Compound; Space group; Case; Functional; Remark; Result; experimental value
PbCdSn2Te4; C2/m; (010) surface, 4.4 Å film; rev-vdW-DF2; -; electron affinity (EA) 3.83 eV; -
(001)-oriented AlP3Si surface; Pnma; thickness t = 6.1 Å; DFT-r2SCAN; -; electron affinity (EA) 3.91 eV; -
double perovskite AlO6Sr2Ta; -; Cr substitutional on Ta, substitution level 1/4; DFT-r2SCAN; doubtful; ΔE_sub 5.92 eV; -
(110)-oriented Al2CoRh surface; Fm-3m; thickness t = 16.4 Å; WC; -; WF 4.97 eV; -
Ti5Ru4Al; P4/mmm; (110) surface, 4.3 Å film; DFT-HSE06; -; density of states N(E) averaged over approximately EF ± 0.2 eV 0.498 states/eV per atom; -
(10-10)-oriented CsMo2O8V surface; P-3m1; thickness t = 4.9 Å; DFT-r2SCAN; -; "avg. NN distance rNN 1.820 Å; vertical distance between the film's topmost and bottommost nuclei 3.507 Å; shortest nearest-neighbor distance 1.703 Å"; -
(001)-oriented CuSeTe surface; P2_13; thickness t = 12.6 Å; BLYP; -; density of states N(E) averaged over approximately EF ± 0.2 eV 0.652 states/eV per atom; -
RuFeP4; P2/m; -; DFT-PBEsol; doubtful: the gap is so narrow that the bands may be inverted; directional harmonic mean hole mass ⟨1/mh*⟩⁻¹ 0.574 m_e; -
(110)-oriented PbSr3Te4 surface; P4/mmm; thickness t = 16.4 Å; r2SCAN+rVV10; -; γ_surf 0.41 J/m^2; -
Sc5Se5Te; P-1; neutral Sc antisite on the Se site (site 1 of 3), 33-atom simulation cell, with respect to the elemental phases; SevenNet-0 (machine-learned potential); -; formation energy 2.63 eV; -
Ga2S2Se2Zn; P1; -; DFT-PBEsol; -; cell volume per atom 22.1 Å3/atom; -
PtRh2Ru; I-4m2; neutral Rh antisite on the Ru site, 32-atom simulation cell, with respect to the elemental phases; DFT-HSE06; doubtful: it includes the strain energy of another functional's geometry; formation energy -0.21 eV; -
(11-20)-oriented CMn2Zn surface; R3m; thickness t = 4.2 Å; DFT-HSE06; -; calculated Eg 0.00 eV; -
Au2BaMg; R-3m; -; MACE-MPA-0 (machine-learned potential); -; "C44 17.49 GPa; νH 0.285; vL (polycrystal) 2.736 km/s; transverse sound velocity vt of the polycrystalline aggregate 1.500 km/s; ΘD (elastic) 164.8 K"; -
Cd2GeP4Pb; I-4; -; DFT (LDA); -; enthalpy of formation 0.04 eV per atom; -
(100)-oriented CaIn2Pd4 surface; I4/mcm; thickness t = 7.9 Å; GAM; doubtful; density of states N(E) averaged over approximately EF ± 0.2 eV 0.439 states/eV per atom; -
(110)-oriented Ag2F6GaPd surface; P-1; thickness t = 9.7 Å; DFT (LDA); doubtful: the cells may differ in a second way, such as a distortion that only some of them made, so their differences needn't come from the stated change; density of states N(E) averaged over approximately EF ± 0.2 eV 0.410 states/eV per atom; -
InSbTe2; P21/m; sheet, 2 layers; r2SCAN+rVV10; doubtful; WF 4.01 eV; -
Al2CoNi2Pt; P4mm; Cu substitutional on Co, substitution level 1/4; DFT-r2SCAN; -; "lattice constant a 2.880 Å; c-axis length 8.863 Å; mean distance between the dopant and its 13 nearest neighbours 2.671 Å; volume change per atom 0.556 %"; -
Co2FeSi; Fm-3m; -; HSEsol; -; "density of states N(E) averaged over approximately EF ± 0.4 eV 0.111 states/eV per atom; spin polarization P close to the Fermi level 99.85 %; largest on-site spin moment 3.291 Bohr magnetons"; ordered moment = 2.6 μB (L2_1 full Heusler, for Fe, 300 K, XMCD at L2)
Ag2Se3Sn; Fdd2; -; DFT-r2SCAN; doubtful: it includes the strain energy of another functional's geometry; enthalpy of formation -0.28 eV per atom; -
(100)-oriented Ag2S3Si surface; Cmc2_1; thickness t = 17.1 Å; LAK; doubtful: it includes the strain energy of another functional's geometry; γ_surf 0.24 J/m^2; -
ZrMoN; P4/nmm; (101) surface, 11.8 Å film; DFT-r2SCAN; -; γ_surf 3.29 J/m^2; -
C3NbSi2; Cm; N substitutional on C (next to 2 Nb and 2 Si), substitution level 1/15; r2SCAN+SOC; -; ΔE_sub -1.87 eV; -